According to DFT-HSE06, TlSe-type thallium indium ditelluride has a formation energy of -0.48 eV/atom. In the lab, LaPO4 (P21/c) shows an optical gap of 8.0 eV (host exciton creation energy near 10 K). At the HSE06 with spin-orbit coupling level, lanthanum orthophosphate (space group P2_1/c, monoclinic) (r²SCAN-relaxed geometry) shows a calculated band gap of 7.49 eV. In the lab, Ta5Si3 (I4/mcm) shows a formation enthalpy of -335 kJ/mol, or -0.434 eV/atom (298 K). According to MACE-MPA-0 (a learned potential that was trained on PBE), at its own relaxed structure and not DFT's, alpha-pentatantalum trisilicide (space group I4/mcm, tetragonal) has a formation energy of -0.62 eV/atom. At the DFT-PBE level, SrSn2Se4 (strontium tin selenide) (space group Fdd2, orthorhombic) shows a formation energy of -0.83 eV/atom. In the lab, CeFe4P12 (Im-3) shows a = 7.792 Å (filled skutterudite, X-ray diffraction). At the r2SCAN+rVV10 level, filled skutterudite CeFe4P12 shows a lattice constant a of 7.745 Å. Experimentally, BAs (F-43m) has a smallest direct gap of 4.12 eV (zinc blende, 300 K, spectroscopic ellipsometry). According to r2SCANh, zinc-blende boron arsenide (r²SCAN-relaxed geometry) has a calculated least direct gap of 3.98 eV. When ReSi (P213) is measured, the volume is 13.61 Å³/atom (diffraction). According to PET-MAD (a learned potential that was trained on r2SCAN), at its own relaxed structure and not DFT's, FeSi-type rhenium monosilicide has a volume of 13.6 Å³/atom. As measured, Ba2CoWO6 (Fm-3m) has a volume of 13.30 Å³/atom (diffraction). At the revPBE level, Ba2CoWO6 (barium cobalt tungsten oxide) (space group Fm-3m, cubic) shows a volume of 13.9 Å³/atom. In the lab, MnPtSn (F-43m) shows a saturation moment per atom of 1.14 μB (C1b). According to HSE06+D3, half-Heusler MnPtSn (space group F-43m, cubic) (remark: D3 may have made this false) has a net magnetic moment of 1.46 μB/atom. At the HSE06+D3 level, pyrochlore KOs2O6 shows a net magnetic moment of 0.11 μB/atom. At the DFT-HSE06 level, Cs2W3O9(TeO3) (space group P63) shows an isotropic shear modulus of 25.5 GPa, an isotropic Young's modulus of 65.6 GPa, an isotropic Poisson's ratio of 0.285, an elastic constant C11 of 150 GPa, an elastic constant C12 of 64.7 GPa and an elastic constant C13 of 24.9 GPa. When CsCdInTe3 (C2/c) is measured, the band gap is 1.78 eV (monoclinic). According to B3LYP, CsCdInTe3 (cesium cadmium indium telluride) (space group C2/c, monoclinic) (after r2SCAN+rVV10 structural relaxation) has a calculated band gap of 2.40 eV. At the r2SCAN+rVV10 level, L12 TaRh3 (space group Pm-3m) shows a cohesive energy of 7.11 eV per atom. Experiment gives LaCuO2 (R-3m) a highest zone-centre phonon of 652 cm⁻¹ (3-layer polytype, powder, Raman). At the B3LYP level, delafossite LaCuO2 (space group R-3m) (remark: without LO-TO splitting) shows a highest zone-center phonon frequency of 628 cm-1. Experiment gives Bi4Si3O12 (I-43d) a volume of 14.38 Å³/atom (diffraction). According to PBE+D3, eulytite (bismuth orthosilicate) has a volume of 14.5 Å³/atom. Experiment gives NdPt2 (Fd-3m) a = 7.694 Å (C15 Cu2Mg type). According to DFT-r2SCAN, NdPt2 intermetallic (space group Fd-3m, cubic) has a lattice constant a of 7.754 Å. When KNO3 (Pnma) is measured, the formation enthalpy is -492.5 kJ/mol (298 K). At the DFT-HSE06 level, potassium nitrate phase II shows a formation energy of -0.98 eV/atom. According to G0W0 and the Bethe-Salpeter equation, for the lowest exciton, which may be dark or indirect, Ba3Tb2P4S16 (space group Pbcn, orthorhombic) (r²SCAN-relaxed geometry) (remark: 4f levels left out) has a calculated optical gap of 3.75 eV. Experimentally, Bi4Ge3O12 (I-43d) has a band gap of 4.1 eV (eulytite, 298 K, approximate). According to HLE17, BGO (space group I-43d, cubic) (r²SCAN-relaxed geometry) has a calculated least direct gap of 4.44 eV. Experiment gives Rh (Fm-3m) a Debye temperature of 480 K (fcc). According to r2SCANh, metallic rhodium (space group Fm-3m, cubic) has a Debye temperature of 515 K. Experimentally, LaNbO4 (C2/c) has a volume of 13.85 Å³/atom (diffraction). At the B3LYP level, fergusonite lanthanum niobate shows a volume of 14.6 Å³/atom. Experimentally, RbI (Fm-3m) has a bulk modulus of 10.8 GPa (298 K, compressibility). According to DFT (LDA), B1 rubidium iodide has a bulk modulus of 15 GPa. As measured, KI (Fm-3m) has a = 7.066 Å (cubic). According to revTPSS, rock-salt potassium iodide has a lattice constant a of 7.163 Å. Measurements on Nd2CuO4 (I4/mmm) find a highest zone-centre phonon of 510 cm⁻¹ (single crystal, 300 K, infrared reflectance). According to r2SCAN+U, T′-phase neodymium cuprate (remark: without LO-TO splitting) has a highest zone-center phonon frequency of 513 cm-1.